Computed values

| Crystal | Space group | System | Theory | Result | measured |
|---|---|---|---|---|---|
| Cs2SiF6 | Fm-3m | +2% uniaxial strain along [111] | DFT (LDA) | average volume per atom 17.9 A^3/atom | unstrained Cs2SiF6 (Fm-3m): volume 19.52 Å³/atom (diffraction) |
| Li<sub>2</sub>ZrWO<sub>6</sub> | #146 | - | PET-OMat-S+D3(BJ) (machine-learned potential) | c<sub>44</sub> 83.20 GPa; ν (Hill average) 0.239; polycrystalline longitudinal sound velocity 6.183 km s⁻¹; polycrystalline transverse sound velocity 3.620 km s⁻¹; θ<sub>D</sub> from elastic constants 540.2 K | - |
| TaZr<sub>3</sub>C<sub>4</sub> | #187 | - | DFT (LDA) | average volume per atom 14.2 A^3/atom | - |
| TaNbV<sub>2</sub>N<sub>4</sub> | #25 | - | DFT (PBEsol) | average volume per atom 9.6 A^3/atom | - |